First-principles data

## Rb3CuC4 in P63/mmc
r²SCAN results
formation energy: 0.2 eV/atom

## AgBa2TaO6 in Fm-3m
GGA-PBE results
formation energy: -2.2 eV/atom

## Ag2MnF6 in P-3m1
r²SCAN results
formation energy: -2.1 eV/atom

## KMnF3 in I4/mcm
r2SCAN+rVV10 results
formation energy: -3.0 eV/atom

## Sr2AuTaO6 in I4/m
r²SCAN results
formation energy: -2.5 eV/atom

## ScFeH7 in R3m
r²SCAN results
formation energy: -0.2 eV/atom

## Gd3AgGa5 in R32
r²SCAN results
formation energy: -0.6 eV/atom

## NaYF4 in P4/mmm
r²SCAN results
formation energy: -4.0 eV/atom
experiment: NaYF4 (alloy, P-6): formation enthalpy -2311 kJ/mol (298 K, oxide melt solution calorimetry)

## MnWF6 in R-3
r2SCAN+U results
formation energy: -2.8 eV/atom

## Sr2CrZrO6 in Fm-3m
r2SCAN+U results
formation energy: -3.1 eV/atom

## Li5CuFe2O8 in P2
r2SCAN+U results
formation energy: -1.7 eV/atom

## CuTaS2 in Pnma
r²SCAN results
formation energy: -0.9 eV/atom

## CsBiF6 in R-3m
GGA-PBE results
formation energy: -2.2 eV/atom

## Co2Se3S15 in R3
GGA-PBE results
formation energy: -0.1 eV/atom

## Li2Mn3Sb2O12 in R-3
r²SCAN results
formation energy: -1.8 eV/atom

## elpasolite-type K2NaCuF6
GGA-PBE results
formation energy: -2.3 eV/atom

## BaSiP2 in C2/c
r2SCAN+rVV10 results
formation energy: -0.7 eV/atom

## Pa3Rh3Sb4 in I-43d
r2SCAN+rVV10 results
formation energy: -0.9 eV/atom

## Mg3O(CO3)2 in P-62m
HSEsol results
formation energy: -2.1 eV/atom

## BSF in Cm
rev-vdW-DF2 results
formation energy: -1.5 eV/atom

## KAl(CO3)2 in R-3m, spin-restricted
r²SCAN results
formation energy: -2.1 eV/atom

## Na2MoO4 in Pc
r²SCAN results
formation energy: -2.2 eV/atom
experiment: Na2MoO4 (Fd-3m): formation enthalpy -364 kcal/mol, or -2.25 eV/atom (298 K)

## Cs2Co5O10 in C2/m
r2SCAN+U results
formation energy: -1.2 eV/atom

## MgZrN2 in P4/mmm
r²SCAN results
formation energy: -1.5 eV/atom

## RbNbBr6 in R-3
r2SCAN+rVV10 results
formation energy: -1.3 eV/atom

## NaV4O5 in Cm
r2SCAN+U results
formation energy: -2.2 eV/atom

## CuAlCr2Se4 in I-4
r2SCAN+rVV10 results
formation energy: -0.6 eV/atom

## SrHBr in P4/nmm
GGA-PBE results
formation energy: -1.4 eV/atom

## S4O5F8 in P1
r2SCAN+D4 results
formation energy: -1.6 eV/atom

## Rb2TlInCl6 in Fm-3m
r2SCAN+rVV10 results
formation energy: -1.7 eV/atom

## Rh2CuPb in Fm-3m
r²SCAN results
formation energy: 0.0 eV/atom

## LuCrSe3 in Cmcm
r²SCAN results
formation energy: -1.4 eV/atom